With rigid-ion Morse (force field), we obtain for rhombohedral Mn2ZrTiO6 (R3) (+1% uniaxial strain along [1-100]) an average volume per atom of 12 Å3/atom.
With PET-MAD-S 1.6 (machine-learned potential), we obtain for fcc copper (at 5 GPa) an average volume per atom of 11 Å3/atom. When Cu (Fm-3m) at ambient pressure is measured, the volume is 11.60 Å³/atom (diffraction).
With SevenNet-l3i5 (machine-learned potential), we obtain for rhombohedral Fe2Ag4GaSi (R-3m) an average volume per atom of 16 Å3/atom.
Calculations on lithium niobite (LiNbO2) (-3.6% uniaxial strain along [0001]) with CHGNet 0.3.0 (machine-learned potential) yield an average volume per atom of 10 Å3/atom. Experimentally, unstrained LiNbO2 (P63/mmc) has a volume of 9.66 Å³/atom (diffraction).
Calculations on orthorhombic TiVGe2 (Cmmm) with DFT-PBEsol yield an average volume per atom of 15 Å3/atom.
With DFT-r2SCAN, we obtain for orthorhombic Hf2MoTi2N5 (Imm2) an average volume per atom of 10 Å3/atom.
With PET-OMat-S (machine-learned potential), we obtain for orthorhombic MnIr3 (Cmcm) (+2% biaxial strain in the (001) plane) an average volume per atom of 14 Å3/atom.
With PET-MAD-S 1.6 (machine-learned potential), we obtain for MnP-type IrSi (Pnma) an average volume per atom of 14 Å3/atom. In the lab, IrSi (Pnma) shows a volume of 13.99 Å³/atom (diffraction).
With DFT-PBEsol, we obtain for LaB6 (Pm-3m) an average volume per atom of 10 Å3/atom. Experiment gives it a volume of 10.26 Å³/atom (diffraction).
With r2SCAN+SOC, we obtain for trigonal InAl2As2P (P3m1) an average volume per atom of 24 Å3/atom.
With DFT-PBEsol, we obtain for cubic ordered IrIn1.25Ga0.75 (P-43m) an average volume per atom of 20 Å3/atom.
Calculations on cubic sodium antimonate (Pm-3m) with DFT-PBE yield an average volume per atom of 12 Å3/atom. When NaSbO3 (R-3) is measured, the volume is 12.92 Å³/atom (diffraction).
Calculations on tetragonal silver antimony selenide (P4/mmm) with DFT-PBEsol yield an average volume per atom of 23 Å3/atom.
Calculations on BiO2 (P42/mnm) with DFT-r2SCAN yield an average volume per atom of 15 Å3/atom. In the lab, BiO2 (P21/m) shows a volume of 23.80 Å³/atom (298 K, diffraction).
With MACE-MPA-0 (machine-learned potential), we obtain for tetragonal Ni2Al5 (I4/mmm) (+1.2% uniaxial strain along [110]) an average volume per atom of 14 Å3/atom.
Calculations on tetragonal YIn2AlN4 (I4/mmm) (at 4 GPa) with MACE-MPA-0+D3(BJ) (machine-learned potential) yield an average volume per atom of 12 Å3/atom.
With RPBE, we obtain for hexagonal RhCo4Ag (P-6) (+1.5% biaxial strain in the (10-10) plane) an average volume per atom of 13 Å3/atom.
With SevenNet-l3i5 (machine-learned potential), we obtain for cubic Y2Mn2O7 (Fd-3m) (+1.5% biaxial strain in the (001) plane) an average volume per atom of 12 Å3/atom. Experimentally, unstrained Y2Mn2O7 (Fd-3m) has a volume of 11.06 Å³/atom (298 K, diffraction).
Calculations on rutile titania (+2% uniaxial strain along [001]) with DFT-PBEsol yield an average volume per atom of 10 Å3/atom. Experimentally, unstrained TiO2 (P42/mnm) has a volume of 10.39 Å³/atom (300 K, diffraction).
Calculations on monoclinic Si2GeN4 (P21/m) with DFT (LDA) yield an average volume per atom of 11 Å3/atom.
Calculations on Li2TaNbO6 (P4/m) with PET-OMAD-S (machine-learned potential) yield an average volume per atom of 11 Å3/atom.
Calculations on cubic perovskite strontium hafnate with DFT-PBE yield an average volume per atom of 14 Å3/atom.
With DFT-PBE, we obtain for triclinic HfGeZr2O8 (P1) (+0.75% uniaxial strain along [100]) an average volume per atom of 12 Å3/atom.
Calculations on rocksalt cadmium(II) oxide with DFT-PBEsol yield an average volume per atom of 13 Å3/atom. Experiment gives CdO (Fm-3m) a volume of 12.95 Å³/atom (diffraction).